Computed values

Crystal & Space group & System & Theory & Remark & Result & measured \\
\hline
Cr2SeTe & P4mm, tetragonal & - & DFT-PBEsol & - & density of electronic states g(E) within roughly 0.2 eV on either side of the Fermi level 0.750 states/eV per atom; average electron speed at the Fermi level 2.304 10⁵ m/s; spin polarisation in the vicinity of the Fermi level 63.02 %; largest single-site spin moment (m_max) 0.380 μB & - \\
nickeline (nickel arsenide) & - & - & DFT (LDA) & - & density of electronic states g(E) within roughly 0.2 eV on either side of the Fermi level 0.546 states/eV per atom & - \\
LaHg2 & P6/mmm, hexagonal & -3% (0001) biaxial strain, out-of-plane dimension fixed & r2SCAN+SOC & - & density of electronic states g(E) within roughly 0.2 eV on either side of the Fermi level 0.713 states/eV per atom; average electron speed at the Fermi level 4.815 10⁵ m/s & - \\
GdRuNiSi2 & I-4m2, tetragonal & uniaxial strain ε = +0.75% along [001] & LDA (VWN) & - & density of electronic states g(E) within roughly 0.2 eV on either side of the Fermi level 0.531 states/eV per atom; spin polarisation in the vicinity of the Fermi level -1.51 %; largest single-site spin moment (m_max) 6.943 μB & - \\
TiPBr & - & sheet & optB88-vdW & doubtful & density of electronic states g(E) within roughly 0.2 eV on either side of the Fermi level 0.170 states/eV per atom & - \\
LaPt5 & P6/mmm, hexagonal & +3% (0001) biaxial strain, out-of-plane dimension fixed & DFT-PBEsol & doubtful & density of electronic states g(E) within roughly 0.2 eV on either side of the Fermi level 0.686 states/eV per atom & - \\
Ru2Rh & P-3m1 & - & DFT-PBE & - & density of electronic states g(E) within roughly 0.2 eV on either side of the Fermi level 0.984 states/eV per atom & - \\
SnMoTe4 & P-6m2 & - & DFT (LDA) & - & density of electronic states g(E) within roughly 0.2 eV on either side of the Fermi level 0.400 states/eV per atom & - \\
W2TaN3 & P-6m2, hexagonal & - & WC & - & density of electronic states g(E) within roughly 0.2 eV on either side of the Fermi level 0.450 states/eV per atom & - \\
Pd2AuIn & Fm-3m & at 10 GPa & LAK & - & density of electronic states g(E) within roughly 0.2 eV on either side of the Fermi level 0.353 states/eV per atom; average electron speed at the Fermi level 9.731 10⁵ m/s & - \\
Mg7Al & P-6m2, hexagonal & - & LAK & - & density of electronic states g(E) within roughly 0.2 eV on either side of the Fermi level 0.381 states/eV per atom & - \\
BaSbBr & Fmmm & - & DFT-r2SCAN & - & density of electronic states g(E) within roughly 0.2 eV on either side of the Fermi level 0.644 states/eV per atom & - \\
PdPb2 & I4/mcm, tetragonal & under an applied pressure of 1.5 GPa & DFT-PBE & - & density of electronic states g(E) within roughly 0.2 eV on either side of the Fermi level 0.480 states/eV per atom & - \\
ZrTiSi2 & Pmn21, orthorhombic & +1% equibiaxial strain in (001) & DFT-PBE & - & density of electronic states g(E) within roughly 0.2 eV on either side of the Fermi level 0.302 states/eV per atom; strain-induced change in total energy 2.903 meV atom⁻¹; average in-plane stress (tensile positive) 2.940 GPa & - \\
γ′-trinickel aluminide & Pm-3m, cubic & - & DFT-r2SCAN & - & density of electronic states g(E) within roughly 0.2 eV on either side of the Fermi level 0.576 states/eV per atom; average electron speed at the Fermi level 3.194 10⁵ m/s; spin polarisation in the vicinity of the Fermi level -62.43 %; largest single-site spin moment (m_max) 0.327 μB & ordered moment 0.075 μB (cubic Cu3Au type (L1_2), for Ni, magnetisation) \\
Fe2Pt3Ni3 & P4mm & +2% uniaxial strain along [001] & AM05 & - & density of electronic states g(E) within roughly 0.2 eV on either side of the Fermi level 0.868 states/eV per atom; spin polarisation in the vicinity of the Fermi level -58.15 %; largest single-site spin moment (m_max) 2.998 μB & - \\
L12 Ni3Fe & Pm-3m & +1% biaxial strain in the (001) plane & DFT-PBEsol & - & density of electronic states g(E) within roughly 0.2 eV on either side of the Fermi level 0.762 states/eV per atom; average electron speed at the Fermi level 2.876 10⁵ m/s; spin polarisation in the vicinity of the Fermi level -58.99 %; largest single-site spin moment (m_max) 2.839 μB; strain-induced change in total energy 1.790 meV atom⁻¹; average in-plane stress (tensile positive) 2.737 GPa & unstrained Ni3Fe (Cu3Au type (L1_2), Pm-3m): ordered moment 2.97 μB (for Fe, 298 K, neutron diffraction and magnetization) \\
tungsten mononitride (WN) & P-6m2, hexagonal & at the lattice parameters of TaN & DFT-PBE & - & density of electronic states g(E) within roughly 0.2 eV on either side of the Fermi level 0.556 states/eV per atom; average electron speed at the Fermi level 6.508 10⁵ m/s & - \\
Bi2TiAlO6 & P4/mmm & - & PW91 & - & density of electronic states g(E) within roughly 0.2 eV on either side of the Fermi level 0.292 states/eV per atom & - \\
Hf2Ti3N5 & I4/mmm & +0.75% uniaxial strain along [100] & DFT-r2SCAN & - & density of electronic states g(E) within roughly 0.2 eV on either side of the Fermi level 0.365 states/eV per atom & - \\
WReS2Se2 & P3m1, trigonal & - & rSCAN & - & density of electronic states g(E) within roughly 0.2 eV on either side of the Fermi level 0.490 states/eV per atom & - \\
ω-titanium & - & - & DFT-PBEsol & doubtful: the average over energy may be far from the value at the Fermi level itself, and can even change the other way & density of electronic states g(E) within roughly 0.2 eV on either side of the Fermi level 0.997 states/eV per atom & - \\
WZrSi2 & Pmc21 & on the lattice of WTiSi2 & DFT-r2SCAN & - & density of electronic states g(E) within roughly 0.2 eV on either side of the Fermi level 0.549 states/eV per atom & - \\
ZrTiSiGe & Pmmm, orthorhombic & - & SCAN & - & density of electronic states g(E) within roughly 0.2 eV on either side of the Fermi level 0.452 states/eV per atom; average electron speed at the Fermi level 3.855 10⁵ m/s & - \\
RuNiCuAl & P4mm & - & RPBE & - & density of electronic states g(E) within roughly 0.2 eV on either side of the Fermi level 1.071 states/eV per atom; average electron speed at the Fermi level 2.469 10⁵ m/s & - \\
Ta3Nb5 & Pmmm, orthorhombic & - & DFT-r2SCAN & - & density of electronic states g(E) within roughly 0.2 eV on either side of the Fermi level 1.385 states/eV per atom & - \\
Si4GeSn3 & Cm & -3% biaxial strain in the (001) plane & SCAN & - & density of electronic states g(E) within roughly 0.2 eV on either side of the Fermi level 0.139 states/eV per atom & - \\
Ta2NbPC2 & Pm & on the lattice of Ta2NbPN2 & vdW-DF-cx & - & density of electronic states g(E) within roughly 0.2 eV on either side of the Fermi level 0.578 states/eV per atom & - \\
Nb2S2SeTe & P3m1, trigonal & - & PBE+D3(BJ) & - & density of electronic states g(E) within roughly 0.2 eV on either side of the Fermi level 1.043 states/eV per atom & - \\
hcp palladium & - & - & DFT-PBEsol & doubtful: the average over energy may be far from the value at the Fermi level itself, and can even change the other way & density of electronic states g(E) within roughly 0.2 eV on either side of the Fermi level 2.414 states/eV per atom & - \\
CaZrPd4Bi2 & R-3m, rhombohedral & - & DFT-PBE & - & density of electronic states g(E) within roughly 0.2 eV on either side of the Fermi level 0.258 states/eV per atom & - \\
ZrHfN2 & P4/mmm, tetragonal & - & DFT-PBEsol & - & density of electronic states g(E) within roughly 0.2 eV on either side of the Fermi level 0.307 states/eV per atom; average electron speed at the Fermi level 10.13 10⁵ m/s; G_H 165.9 GPa; Young's modulus (Voigt–Reuss–Hill average) 415.7 GPa; elastic stiffness c11 493.0 GPa; elastic stiffness c12 229.7 GPa & - \\